First-principles data

Crystal  Space group  System  Theory  Remark  Total magnetic moment per atom [μB/atom]  measured
cubic HfCo intermetallic  Pm-3m  fixed TiCo cell  DFT-PBEsol  -  0.00  -
trigonal NaVS2 (sodium vanadium sulfide)  P-3m1  -  DFT-r2SCAN  -  0.50  -
tetragonal Mn4PtNi5 intermetallic  P4/mmm  -  DFT-r2SCAN  -  1.94  -
tetragonal SrBi2TiO6 (strontium bismuth titanium oxide)  P4/mmm  -  DFT-PBEsol  -  0.20  -
beta-MnO2  P42/mnm  -2.4% biaxial strain in the (001) plane  DFT-PBEsol  -  0.00  -
cubic Ni  Im-3m  -  DFT (LDA)  -  0.53  Ni (bcc, Im-3m): saturation moment per atom 0.52 μB (film, grown on GaAs(100), thickness up to 3.5 nm)
orthorhombic Gd2Ru3Si5 (gadolinium ruthenium silicide)  Ibam  -  PBE+U  -  0.00  -
ilmenite-type MnTiO3  -  fixed ZnTiO3 cell  mBJ  -  1.00  -
tetragonal ScFeBC  P4mm  -  PW91  -  0.39  -
In2Mn2O7  Fd-3m  spins ferromagnetic  SCAN  -  0.55  -
FeSe  P63/mmc  -  DFT (LDA)  -  0.92  -
rhombohedral Cu2Zn3O5 (copper zinc oxide)  R3m  -  PBEsol+D3(BJ)  -  0.00  -
MnFeCoIn  F-43m  -  optB88-vdW  -  1.38  -
orthorhombic Sc2RuFeO6 (scandium ruthenium iron oxide)  Pmm2  -  AM05  doubtful  0.34  -
TiVCu3Pb3  P4mm  -  DFT-PBEsol  -  0.30  -
cubic V4AlSe8 (vanadium aluminum selenide)  F-43m  fixed V4AlS8 cell  DFT-PBE  -  0.37  -
HfVSe2Te2  -  free-standing 2D crystal  HSE03  -  0.28  -
orthorhombic MnSnO2Br2  Pmm2  -  vdW-DF-cx  -  0.00  -
trigonal Co3NiSiPb  P3m1  -  DFT-PBEsol  -  0.37  -
trigonal ordered In0.5Ga0.5FeO3  P-3m1  moments aligned ferromagnetically  PBE+U  -  1.00  -
orthorhombic EuCo3Ni2P3 (europium cobalt nickel phosphide)  Cmcm  -  PBE+U  -  0.00  -
trigonal CrZrHfN3 (chromium zirconium hafnium nitride)  P3m1  -  DFT-PBE  -  0.00  -
CrFeCoSi  F-43m  -  DFT-PBEsol  doubtful  0.66  CrFeCoSi (alloy, Fm-3m): saturation moment per atom 0.705 μB (saturation magnetization)
rhombohedral CoAl intermetallic  R-3m  (0001) biaxial strain, ε∥ = +2%, ε⊥ = 0  LAK  -  0.77  -